Computed values

Task: estimate the PBE+U result for monoclinic Co3MgO12V4 (space group #12).
Answer: lattice constant a 10.40 Å, lattice constant b 7.428 Å, lattice constant c 7.385 Å and β of the conventional cell 134.4 °

Task: estimate the DFT (LDA) result for In6AsSb5 (space group Cm) (remark: doubtful: it includes the strain energy of another functional's geometry).
Answer: formation energy -0.10 eV per atom

Experiment gives unstrained FeGaO3 (orthorhombic Pc2_1n, Pna21) a saturation moment per atom of 0.09 μB (ceramic, 5 K, vibrating sample magnetometry).
Task: estimate the DFT-PBEsol result for rhombohedral FeGaO3 (space group #155) (+2.4% biaxial strain in the (11-20) plane) (remark: not the ground state).
Answer: net magnetic moment 1.00 μB per atom

Q: What does optB88-vdW give for trigonal ordered SnS1.5Se0.5 (space group #156) (remark: doubtful: it includes the strain energy of another functional's geometry)?
A: The formation energy is -0.41 eV per atom.

Experiment gives SSc (Fm-3m) a volume of 17.23 Å³/atom (diffraction).
Q: What does DFT-PBEsol give for rock-salt SSc?
A: The volume is 17.0 Å³ per atom.

Measurements on OZn (P63mc) find a formation enthalpy of -348 kJ/mol (zincite, 298 K).
Task: estimate the SevenNet-0+D3(BJ) (machine-learned potential) result for wurtzite OZn (space group #186).
Answer: formation energy -1.48 eV per atom

Task: estimate the DFT-PBE result for Ba2CaHf3O9 (space group Amm2).
Answer: mean electron effective mass 0.60 electron masses

Task: estimate the DFT-PBEsol result for hcp Nb.
Answer: density of states within about 0.2 eV of the Fermi level 1.412 states/eV per atom and mean Fermi velocity 4.626 10⁵ m/s

Q: What does DFT-PBE give for B2 CuPd?
A: The mean Fermi velocity is 3.796 10⁵ m/s.

Q: What does DFT-PBEsol give for hexagonal Ag2Y (space group #191) (on the lattice of YGa2)?
A: The density of states within about 0.2 eV of the Fermi level is 0.717 states/eV per atom and the mean Fermi velocity is 4.927 10⁵ m/s.

Q: What does PET-MAD-S 1.6 (machine-learned potential) give for cubic Ga2LiPd (space group #225) (+2.4% biaxial strain in the (001) plane, other dimensions held)?
A: The lowest optical phonon at the zone centre (negative if imaginary) is 117.0 cm⁻¹.

Task: estimate the DFT-r2SCAN result for monoclinic Nb2O5 (space group #10) (-3% uniaxial strain along [010]) (remark: doubtful).
Answer: energy relative to the unstrained cell 14.87 meV/atom

Task: estimate the PBE+D3(BJ) result for trigonal S2SeSn2Te (space group #156) (+1.12% shear strain between [11-20] and [1-100]).
Answer: computed band gap 0.00 eV

Q: What does DFT-PBEsol give for tetragonal Cu3MnNi4 (space group #139)?
A: The density of states within about 0.2 eV of the Fermi level is 0.956 states/eV per atom, the spin polarisation near the Fermi level is -23.21 % and the largest spin moment on one atom is 3.266 μB.

Task: estimate the DFT-PBE result for tetragonal BaHf2O6Sr (space group #123) (at 3 GPa).
Answer: elastic constant C33 351.9 GPa and elastic constant C44 87.48 GPa

Q: What does optB88-vdW give for orthorhombic Sb4ScY (space group #38) (-3.6% biaxial strain in the (100) plane)?
A: The density of states within about 0.2 eV of the Fermi level is 0.587 states/eV per atom, the energy relative to the unstrained cell is 6.470 meV/atom and the mean in-plane stress, positive in tension is -0.060 GPa.

Q: What does PET-OMat-S (machine-learned potential) give for monoclinic IrPt3Si4 (space group #6)?
A: The lowest optical phonon at the zone centre (negative if imaginary) is 27.37 cm⁻¹.

Task: estimate the Stillinger-Weber (force field) result for a 2D slab of ordered W0.5Mo0.5Se2 (+2.25% uniaxial strain in its plane, at right angles to a shortest lattice vector, other dimensions held).
Answer: energy relative to the unstrained cell 5.759 meV/atom and uniaxial stress, positive in tension 2.575 N/m

Q: What does DFT-PBEsol give for tetragonal GeHf2O8Si (space group #119) (+3% shear strain between [110] and [001])?
A: The mean distance to the nearest neighbour is 1.758 Å, the shortest distance from Hf to its first shell of neighbours is 2.081 Å and the longest distance from Hf to its first shell of neighbours is 2.323 Å.

Task: estimate the RPBE result for orthorhombic HfO6Pb2Ti (space group #25) (remark: doubtful: it includes the strain energy of another functional's geometry).
Answer: formation energy -2.20 eV per atom

Q: What does DFT-r2SCAN give for tetragonal AlBN2 (space group #115) (+2.4% shear strain between [100] and [001])?
A: The computed smallest direct gap is 3.615 eV.

Task: estimate the DFT-r2SCAN result for orthorhombic O5VW (space group #38).
Answer: net magnetic moment 0.13 μB per atom

Task: estimate the PET-OMAD-S (machine-learned potential) result for MgCd2Se3 (space group Immm).
Answer: formation energy -0.72 eV per atom

Task: estimate the DFT-r2SCAN result for monoclinic Al4Ni3Pt (space group #6).
Answer: computed band gap 0.00 eV

Task: estimate the DFT (LDA) result for rhombohedral ordered AlP0.25As0.75 (space group #160) (+1.5% biaxial strain in the (0001) plane).
Answer: computed smallest direct gap 1.794 eV

Experimentally, Hf0.5Ti0.5O2 (orthorhombic, Pbcn) has an optical gap of 3.42 eV (film, as deposited, indirect allowed transition, XPS Hf:Ti 0.48:0.52, optical absorption).
Task: estimate the DFT-HSE06 result for tetragonal ordered Hf0.5Ti0.5O2 (space group #115) (at 6 GPa).
Answer: computed band gap 3.99 eV

Q: What does DFT (LDA) give for trigonal S2Se2VW (space group #156)?
A: The density of states within about 0.2 eV of the Fermi level is 0.498 states/eV per atom, the spin polarisation near the Fermi level is -14.15 % and the largest spin moment on one atom is 0.365 μB.

Task: estimate the PET-OMat-S (machine-learned potential) result for orthorhombic SSeTi (space group #74).
Answer: volume 21.1 Å³ per atom

Q: What does PBE+U give for orthorhombic Ge2LiNiO6 (space group #21)?
A: The net magnetic moment is 0.00 μB per atom.

Q: What does DFT (LDA) give for CsRb3H2Br2 (space group I4/mmm)?
A: The elastic Debye temperature is 165.7 K.

Task: estimate the PET-OMAD-S (machine-learned potential) result for monoclinic N6Nb4TiZr (space group #5) (+1.6% biaxial strain in the (001) plane).
Answer: energy relative to the unstrained cell 6.244 meV/atom and mean in-plane stress, positive in tension 5.695 GPa

Q: What does HSE03 give for a 2D slab of AsBiSe2Te (+1% biaxial strain in its plane)?
A: The computed smallest direct gap is 1.448 eV.